At the DFT-r2SCAN level, a two-dimensional (2D) nanosheet of Nb$_2$Se$_2$STe (uniaxial strain ε$_{yy}$ = +2%, y in-plane and ⊥ shortest lattice vector) shows a density of states within about 0.2 eV of the Fermi level of 0.765 states/eV per atom.
At the SevenNet-l3i5+D3(BJ) (machine-learned potential) level, W$_3$MoSe$_6$Te$_2$ in Pm (-2.4% isotropic strain within the (001) plane) shows a volume of 20.6 Å³ per atom.
At the DFT-PBEsol level, Cd$_4$ZnSe$_5$ in I-4m2 (uniaxial [001] strain of +1.6%) shows a hole mass (harmonic mean over directions) of 0.141 m_e, an energy relative to the unstrained cell of 0.529 meV/atom and a uniaxial stress, positive in tension of 0.476 GPa.
At the GW (G0W0 from PBE) level, In2SeS in Pmn21 (+1.6% biaxial strain in the (001) plane) shows a computed band gap of 2.11 eV.
According to DFT-PBE, CuAlCr$_4$S$_8$ in F-43m (-1% isotropic strain within the (111) plane) has a net magnetic moment of 0.85 μB per atom.
At the DFT-r2SCAN level, cubic Cs$_2$ZrI$_6$ shows a shear modulus (Hill average) of 5.57 GPa, a Young's modulus (Hill average) of 14.11 GPa, an elastic constant C11 of 15.13 GPa, an elastic constant C12 of 7.61 GPa and an elastic constant C44 of 7.25 GPa.
At the PBE+D3(BJ) level, AuTeI in P2$_1$/c (+3% isotropic strain within the (010) plane) shows a computed smallest direct gap of 0.989 eV. When unstrained AuTeI (P21/c) is measured, the optical gap is 0.9 eV (approximate value, spectral reflectance).
According to DFT-PBEsol, MnFeNi in P3m1 (under +1.8% shear between [0001] and [1-100]) has a density of states within about 0.2 eV of the Fermi level of 1.283 states/eV per atom, a mean Fermi velocity of 2.791 10⁵ m/s, an energy relative to the unstrained cell of 1.222 meV/atom and a shear stress of 2.162 GPa.
At the DFT-r2SCAN level, Y2AlBN4 in Cm (at 5 GPa) shows a computed band gap of 2.21 eV.
At the DFT-PBEsol level, wolframite-type NiWO$_4$ (-1% isotropic strain within the (100) plane) shows a volume of 10.3 Å³ per atom. In the lab, unstrained NiWO4 (P2/c) shows a volume of 10.65 Å³/atom (diffraction).
According to DFT-HSE06, In$_2$GaAs$_3$ in P3m1 (same cell size and shape as In$_2$GaP$_3$) has a computed smallest direct gap of 0.952 eV.
At the LAK level, pyrochlore La2Ti2O7 in Fd-3m shows a computed smallest direct gap of 3.535 eV. Experiment gives La2Ti2O7 (monoclinic perovskite, P21) a band gap of 3.8 eV.
At the DFT-HSE06 level, GeSiO$_4$ in Cmmm (uniaxial [010] strain of +1%) shows a computed band gap of 4.58 eV.
According to DFT-PBEsol, Cu$_2$CdSnO$_4$ in P312 has a density of states within about 0.4 eV of the Fermi level of 0.170 states/eV per atom and an energy relative to the P-3m1 order of -216.3 meV/atom.
At the DFT-r2SCAN level, SnSi$_5$C$_2$ in Cm (+1.5% isotropic strain within the (001) plane) shows a longest distance from Si to its first shell of neighbours of 2.395 Å and a strain normal to the (001) plane of -0.951 %.
At the EAM (force field) level, MoNi in P-6m2 shows a volume of 14.3 Å³ per atom.
According to rev-vdW-DF2, CuGaO$_2$ in Cmc2$_1$ (remark: doubtful) has a density of states within about 0.2 eV of the Fermi level of 0.136 states/eV per atom.
At the DFT-PBEsol level, SnSi in Pmma (-3% isotropic strain within the (010) plane) shows a longest distance from Si to its first shell of neighbours of 2.561 Å and a strain normal to the (010) plane of 3.471 %.
According to DFT-PBEsol, Nb$_2$CO in R-3m has a volume of 11.3 Å³ per atom.
According to revTPSS, Fe2CoZn in P4/mmm has a density of states within about 0.2 eV of the Fermi level of 0.513 states/eV per atom, a mean Fermi velocity of 3.706 10⁵ m/s, a spin polarisation near the Fermi level of -62.32 % and a largest spin moment on one atom of 2.594 μB.
At the DFT-PBEsol level, MnCoS$_2$ in R-3m shows a volume of 13.5 Å³ per atom.
According to PBE0, Li3RbO2 in P-3m1, No. 164 has a computed band gap of 3.88 eV.
At the LAK level, Ta$_2$AlGe in Immm shows a density of states within about 0.2 eV of the Fermi level of 0.389 states/eV per atom and a mean Fermi velocity of 6.267 10⁵ m/s.
According to DFT (LDA), α-quartz GeO$_2$ in P3$_2$21 has a formation energy of -1.94 eV per atom. In the lab, it shows a formation enthalpy of -551 kJ/mol (hexagonal, 298 K).